DFT-LDA predicts that vanadium tetraphosphide (space group C2/c, #15) (-1.6% biaxial strain parallel to (100)) has a volume of 15 Å³ per atom.
PET-OMat-S (machine-learned potential) gives B33 NiHf (space group Cmcm, #63) a volume of 16 Å³ per atom.
PET-OMat-S (machine-learned potential) gives HfVC (space group Pmn21) a volume of 14 Å³ per atom.
r2SCAN meta-GGA predicts that TiLa$_2$SrO$_6$ (space group C2/m, #12) has a volume of 15 Å³ per atom.
MACE-MPA-0 (machine-learned potential) predicts that Fe$_2$Mn$_2$N (space group P4/mmm, #123) has a volume of 10 Å³ per atom.
r2SCAN meta-GGA gives AcCsSeTe (space group R3m, #160) a volume of 43 Å³ per atom.
HSE06 hybrid DFT predicts that SnPb$_4$S$_3$Se$_2$ (space group Imm2, #44) (-1% biaxial strain parallel to (100)) has a volume of 27 Å³ per atom.
r2SCAN meta-GGA gives CuYOS (space group P4/nmm, #129) a volume of 15 Å³ per atom.
DFT (PBEsol) gives Ga$_2$CdSe$_3$Te (space group P1, #1) a volume of 27 Å³ per atom.
MACE-MPA-0 (machine-learned potential) gives Pt4AgTi5 (space group Pmmm) a volume of 16 Å³ per atom.
DFT (PBEsol) gives Ag8CuNi (space group Cmmm) (-3% biaxial strain in the (001) plane) a volume of 15 Å³ per atom.
GFN1-xTB (tight binding) gives ordered Si$_{0.5}$Sn$_{0.5}$ (space group P3m1, #156) a volume of 27 Å³ per atom.
PET-OMat-S (machine-learned potential) predicts that AgTa (space group C2/m, #12) has a volume of 18 Å³ per atom.
DFT (PBEsol) predicts that VTiHfN$_3$ (space group Imm2, #44) has a volume of 10 Å³ per atom.
r2SCAN meta-GGA gives cesium silver bismuth chloride double perovskite (-0.8% biaxial strain parallel to (001)) a volume of 31 Å³ per atom. Measurements on unstrained Cs2AgBiCl6 (Fm-3m) find a volume of 31.43 Å³/atom (293 K, diffraction).
SCAN gives Zn$_2$Pt (space group I4/mmm, #139) a volume of 14 Å³ per atom.
DFT (PBEsol) predicts that Hf$_2$N$_2$Se (space group P$\bar{3}$m1, #164) has a volume of 15 Å³ per atom.
DFT (PBEsol) predicts that MoSe3 (space group Imma) has a volume of 22 Å³ per atom.
MACE-MPA-0 (machine-learned potential) predicts that CuIrMg$_4$Ge$_2$ (space group P$\bar{6}$m2, #187) has a volume of 18 Å³ per atom.
SevenNet-0 (machine-learned potential) gives CoMo$_2$P (space group Amm2, #38) (remark: doubtful: it relaxed to a cell whose proportions differ from the given one's by over 8%) a volume of 13 Å³ per atom.
DFT (PBEsol) gives cobalt disilicide (space group Cmce, #64) a volume of 12 Å³ per atom. Experimentally, CoSi2 (Fm-3m) has a volume of 12.87 Å³/atom (diffraction).
r2SCAN+SOC gives ordered In$_{0.25}$Ga$_{0.75}$As (space group Pm, #6) a volume of 24 Å³ per atom.
EAM (force field) predicts that Zr2MoAu (space group Fm-3m) (+3% biaxial strain in the (001) plane) has a volume of 21 Å³ per atom.
DFT-LDA predicts that Ga$_3$Pd$_2$Sc$_3$Si (space group P$\bar{6}$2m, #189) has a volume of 16 Å³ per atom.
DFT (PBEsol) gives ordered InAs$_{0.75}$P$_{0.25}$ (space group Cm, #8) a volume of 27 Å³ per atom.
vdW-DF2 gives CuYOTe (space group P4/nmm, #129) a volume of 21 Å³ per atom.
DFT (PBEsol) gives Zr$_2$HfN (space group C2, #5) ([100] axis strained uniaxially by +0.5%) a volume of 18 Å³ per atom.
vdW-DF3-opt2 gives TiMnRhGe (space group F-43m) a volume of 13 Å³ per atom.
DFT (PBEsol) predicts that TiSi$_3$O$_8$ (space group C2/m, #12) has a volume of 8 Å³ per atom.
rev-vdW-DF2 gives ordered Mg$_{0.25}$Cd$_{0.75}$Te (space group R3m, #160) a volume of 36 Å³ per atom.
BLYP predicts that PbSnRh$_{10}$ (space group C2/m, #12) has a volume of 16 Å³ per atom.
DFT (PBEsol) predicts that VTa$_3$ (space group Cmcm, #63) has a volume of 17 Å³ per atom.